Simulation summary

ordered NiGe0.5Si0.5 (No. 31), +1% biaxial strain in the (001) plane
functional: DFT-PBEsol
density of states within about 0.2 eV of the Fermi level: 0.260 states/eV per atom
mean in-plane stress, positive in tension: 2.735 GPa

Ti2WAl5 (Pmm2), +2% biaxial strain in the (001) plane
functional: EAM (force field)
volume: 17.4 Å³ per atom

Cd2SbCl (No. 160)
functional: PET-OMat-S (machine-learned potential)
remark: without LO-TO splitting
top optical phonon: 168 cm⁻¹

Ga4SnSe7 (No. 7), -1% uniaxial strain along [001]
functional: PET-OMAD-S (machine-learned potential)
energy relative to the unstrained cell: 0.382 meV/atom
uniaxial stress, positive in tension: -0.464 GPa

Ti7NiSi8 (Pm), -2.25% biaxial strain in the (001) plane
functional: DFT-PBE
volume: 14.3 Å³ per atom

TaZrN2 (P3m1), at 1.5 GPa
functional: optB88-vdW
density of states within about 0.2 eV of the Fermi level: 0.732 states/eV per atom
mean Fermi velocity: 2.852 10⁵ m/s

NbNaO2S (No. 123), at 20 GPa
functional: BLYP
hole mass (harmonic mean over directions): 0.199 m_e

simple cubic barium bismuthate, started as R32
functional: DFT-PBEsol
volume: 16.6 Å³ per atom
experimental value: BaBiO3 (C2/m): volume 16.35 Å³/atom (diffraction)

TiCoNi2Al2 (Amm2), at 12 GPa
functional: MS2
volume: 11.5 Å³ per atom

Cs6OBr4 (No. 167)
functional: HSE06@PBE
calculated band gap: 3.31 eV

CaAgAs (P63/mmc), +3% uniaxial strain along [11-20]
functional: DFT (r2SCAN)
lattice constant c: 7.760 Å
density: 5.441 g/cm³
mean distance to the nearest neighbour: 2.777 Å
shortest distance from As to its first shell of neighbours: 2.585 Å
longest distance from As to its first shell of neighbours: 2.606 Å
mean transverse strain: -0.829 %

La4MnFe3Si4 (P-4m2), +3% biaxial strain in the (110) plane
functional: DFT-PBEsol
volume: 20.2 Å³ per atom